{"compound": "ZnCd2Te3", "space_group": "No. 156", "method": "LDA", "calculated E_gap [eV]": 0.7}
{"compound": "TaTi2Mo9", "space_group": "Immm", "method": "PBEsol", "V/N [Å^3/atom]": 15}
{"compound": "Mg6Tl2N", "space_group": "Fm-3m", "method": "WC", "electronic density of states near the Fermi level (within about 0.2 eV) [states/eV per atom]": 0.428}
{"compound": "HfCo2Au", "space_group": "P4/mmm", "method": "PBEsol", "V/N [Å^3/atom]": 14}
{"compound": "monoclinic Ag2CO3", "system": "+0.75% shear, axes [001] and [010]", "method": "HISS", "remark": "without LO-TO splitting", "ω_max(Γ) [cm-1]": 1617}
{"compound": "Cs2H2S", "space_group": "No. 139", "system": "with the lattice vectors of Rb2H2S", "method": "HSE06", "calculated E_gap [eV]": 3.5}
{"compound": "Al2AsSb", "space_group": "P-4m2", "method": "PBEsol", "reciprocal of the direction-averaged inverse hole effective mass [m_0]": 0.188, "Hill-averaged shear modulus GH [GPa]": 33.17, "Young's modulus E in the Hill approximation [GPa]": 84.37, "C11 [GPa]": 112.5, "C12 [GPa]": 26.24}
{"compound": "zinc-blende GaAs", "space_group": "F-43m", "system": "+0.75% shear strain between [110] and [001]", "lab value": "unstrained GaAs (F-43m): highest zone-centre phonon 269.1 cm⁻¹ (polycrystal, 295 K, micro-Raman)", "method": "Tersoff (force field)", "remark": "without LO-TO splitting", "ω_max(Γ) [cm-1]": 350}
{"compound": "Cd4HgS3Te2", "space_group": "No. 160", "system": "+4.5% shear, axes [11-20] and [1-100]", "method": "PBEsol", "remark": "without LO-TO splitting", "ω_max(Γ) [cm-1]": 284}
{"compound": "ScAl2CNO", "space_group": "No. 166", "system": "uniaxially strained by +3% along [11-20], zero transverse strain", "method": "LDA", "remark": "doubtful: the gap is so narrow that the bands may be crossed or inverted", "calculated Eg (direct) [eV]": 0.515}
{"compound": "Ba4CaTe5", "space_group": "No. 139", "system": "biaxially strained by +0.8% in the (110) plane", "method": "PET-OMat-S (machine-learned potential)", "energy relative to the unstrained structure [meV per atom]": 1.215, "direction-averaged in-plane stress σip (positive for tension) [GPa]": 0.563}
{"compound": "SnGe3O8", "space_group": "No. 12", "method": "r²SCAN", "remark": "without LO-TO splitting", "ω_max(Γ) [cm-1]": 828}
{"compound": "Cs2AgAuTe2", "space_group": "No. 187", "system": "under uniaxial strain of -0.5% in the [0001] direction", "method": "PET-OMat-S+D3(BJ) (machine-learned potential)", "V/N [Å^3/atom]": 36}
{"compound": "NbGe2", "space_group": "No. 139", "lab value": "NbGe2 (hexagonal, P6222): formation enthalpy -87.1 kJ/mol (298 K, derived from disproportionation temperature and thermodynamic data)", "method": "PBEsol", "heat of formation [eV per atom]": -0.4}
{"compound": "Ir2RhAg", "space_group": "No. 25", "method": "rMS-RPBEl", "calculated E_gap [eV]": 0.0}
{"compound": "Hf3TiC2N2", "space_group": "No. 65", "method": "PET-OMat-S (machine-learned potential)", "Hill-averaged shear modulus GH [GPa]": 174.7, "Young's modulus E in the Hill approximation [GPa]": 422.8, "VRH Poisson's ratio": 0.210, "polycrystalline longitudinal elastic wave velocity vl [km s⁻¹]": 6.481, "polycrystalline transverse sound velocity [km s⁻¹]": 3.926, "elastic Debye temperature θD [K]": 570.0}